## BaSrCo$_{4}$P$_{8}$ (P4/mmm), (001)-plane biaxial strain: +3%
r2SCAN meta-GGA results
a-axis lattice constant: 6.775 Å
c lattice constant: 5.322 Å
mass per unit volume: 4.815 g cm⁻³
mean nearest-neighbour distance: 2.319 Å
min. Co–1NN distance: 2.178 Å
longest center-to-vertex distance in the Co coordination polyhedron: 2.195 Å

## Hf$_{6}$SnBi$_{2}$ (P$\bar{6}$2m)
r2SCAN meta-GGA results
a-axis lattice constant: 7.652 Å
c lattice constant: 4.045 Å
mass per unit volume: 13.01 g cm⁻³
mean nearest-neighbour distance: 2.903 Å
min. Bi–1NN distance: 2.924 Å
longest center-to-vertex distance in the Bi coordination polyhedron: 3.094 Å

## MAX-phase Ti$_{2}$GaN
r2SCAN meta-GGA results
a-axis lattice constant: 2.997 Å
c lattice constant: 13.25 Å
mass per unit volume: 5.782 g cm⁻³
mean nearest-neighbour distance: 2.252 Å
min. N–1NN distance: 2.080 Å
longest center-to-vertex distance in the N coordination polyhedron: 2.080 Å
lab value: a = 3, c = 13.3 Å, density 5.75 g/cm³ (hexagonal, calculated from lattice parameters)

## Pb$_{4}$SnSe$_{2}$Te$_{3}$ (Imm2)
HSE06 hybrid DFT results
a-axis lattice constant: 4.473 Å
cell length b: 6.379 Å
c lattice constant: 22.46 Å
mass per unit volume: 7.713 g cm⁻³
mean nearest-neighbour distance: 3.111 Å
min. Sn–1NN distance: 3.017 Å

## TiNi3Ge2 (P63/mmc), -2.4% uniaxial strain along [0001]
r2SCAN meta-GGA results
a-axis lattice constant: 4.028 Å
c lattice constant: 10.60 Å
mass per unit volume: 8.232 g cm⁻³
mean nearest-neighbour distance: 2.431 Å
min. Ti–1NN distance: 2.650 Å
longest center-to-vertex distance in the Ti coordination polyhedron: 2.799 Å

## Pb$_{2}$CdS$_{3}$ (I4/mmm)
HSE06 hybrid DFT results
a-axis lattice constant: 4.168 Å
c lattice constant: 17.28 Å
mass per unit volume: 6.894 g cm⁻³
mean nearest-neighbour distance: 2.667 Å
min. S–1NN distance: 2.586 Å
longest center-to-vertex distance in the S coordination polyhedron: 3.304 Å

## C7H7NO3S (P-1), at 2 GPa
r²SCAN+D3(BJ) results
a-axis lattice constant: 5.926 Å
cell length b: 7.327 Å
c lattice constant: 7.745 Å
mass per unit volume: 1.843 g cm⁻³
mean nearest-neighbour distance: 1.180 Å
min. N–1NN distance: 1.224 Å
lab value: C7H7NO3S (P-1): a = 6.152, b = 7.855, c = 7.994 Å (single crystal, 120 K, single-crystal X-ray diffraction, on the paper's own axes)

## ZrNbGa (I4/mmm), +3% uniaxial strain along [110]
r2SCAN meta-GGA results
a-axis lattice constant: 3.907 Å
c lattice constant: 15.12 Å
mass per unit volume: 7.309 g cm⁻³
mean nearest-neighbour distance: 2.767 Å
min. Nb–1NN distance: 2.717 Å
longest center-to-vertex distance in the Nb coordination polyhedron: 2.821 Å

## AgPbSeF (P4/nmm)
HSE06 hybrid DFT results
a-axis lattice constant: 4.147 Å
c lattice constant: 9.494 Å
mass per unit volume: 8.402 g cm⁻³
mean nearest-neighbour distance: 2.667 Å
min. F–1NN distance: 2.557 Å
longest center-to-vertex distance in the F coordination polyhedron: 2.557 Å

## hexachlorobenzene (perchlorobenzene), (100)-plane biaxial strain: +1%
HSE06+D3 results
a-axis lattice constant: 8.156 Å
cell length b: 3.981 Å
c lattice constant: 16.88 Å
mass per unit volume: 1.938 g cm⁻³
mean nearest-neighbour distance: 1.547 Å
min. C–1NN distance: 1.397 Å

## Hf4CoNi3Ge4 (I-42m), +2% biaxial strain in the (001) plane
r2SCAN meta-GGA results
a-axis lattice constant: 5.467 Å
c lattice constant: 12.54 Å
mass per unit volume: 10.98 g cm⁻³
mean nearest-neighbour distance: 2.554 Å
min. Co–1NN distance: 2.457 Å
longest center-to-vertex distance in the Co coordination polyhedron: 2.760 Å

## MgHg4S5 (P3m1)
r2SCAN meta-GGA results
a-axis lattice constant: 4.166 Å
c lattice constant: 33.87 Å
mass per unit volume: 6.438 g cm⁻³
mean nearest-neighbour distance: 2.535 Å
min. Mg–1NN distance: 2.445 Å
longest center-to-vertex distance in the Mg coordination polyhedron: 2.498 Å